* Ni(ClO₄)₂ (R3̄): r2SCAN+U ρ 2.92 g/cc, energy relative to competing phases 43 meV per atom
* Zr₅BN₄(001) (I4/m): r²SCAN (remark: on (001), with the saddle 0.07 eV below the gas) r2SCAN NH₃(g) dissociative chemisorption barrier 0.00 eV
* TaNb₂C₃ (C2/m), dilute Si solute: GGA-PBEsol ΔH_sol(Si on C site) 3.29 eV, C-site substitutional solution enthalpy of Si at solute saturation 3.82 eV, relaxation volume of Si on the C site 10.6 Å^3
* Cd3Se2S (Cc): HSE computed direct band gap 1.69 eV
* ordered LaIn₀.₁₂₅Al₀.₈₇₅O₃ (Pm3̄m): r2SCAN, harmonic r2SCAN wavenumber of the lowest Γ-point optical phonon (negative when imaginary) -172 1/cm, r2SCAN frequency of the highest-lying Γ phonon before the LO-TO correction 870 1/cm, lowest cell-doubling phonon frequency (r2SCAN, negative if imaginary) -162 1/cm, most negative vibrational frequency with the r2SCAN meta-GGA (0 if all frequencies are real) -172 1/cm, r²SCAN maximum phonon frequency ω_max 938 1/cm
* Zr₅Ga₂C₃ (R3̄m): r²SCAN cell volume per atom 16.2 A^3/atom
* Ca₂Ir₂Si (C2/c): r²SCAN net magnetic moment μ 0.00 μB/atom
* CuTe₂I (P2₁/c): r2SCAN+rVV10 cell volume per atom 31.5 A^3/atom [experiment: volume = 30.99 Å³/atom (diffraction)]